Computed values

In the lab, unstrained WS2 (P63/mmc) shows a smallest direct gap of 1.97 eV (spectroscopic ellipsometry). At the GAM level, 2H-WS2 [P6_3/mmc] (+1% uniaxial strain along [11-20]) shows a calculated smallest direct gap of 1.727 eV.
According to PBEsol+DMFT, HfTaNbC2 [Imm2] has a calculated band-gap energy of 0.0 eV.
According to HSE06 hybrid DFT, KCsS [F-43m] has an average volume per atom of 40 A^3/atom.
At the DFT (PBEsol) level, Pt8Sc [I4/mmm] (remark: without LO-TO splitting) shows a highest optical phonon frequency at Γ of 265 cm-1.